Simulation summary

hexagonal Y5Sn3 (P6_3/mcm) by DFT (r2SCAN) -> formation enthalpy -0.87 eV atom⁻¹; vs expt.: formation enthalpy -582.4 kJ/mol (calorimetry)
triclinic CsCa8Ga9Ta2Si6TeO42 (P1) by r2SCANh -> formation enthalpy -2.76 eV atom⁻¹
orthorhombic PbNb2Mo4S12 (Pnnm) by r2SCAN+rVV10 -> formation enthalpy -1.05 eV atom⁻¹
rhombohedral CsRbNi18In16Sb4 (R3m) by r2SCAN+rVV10 -> formation enthalpy -0.23 eV atom⁻¹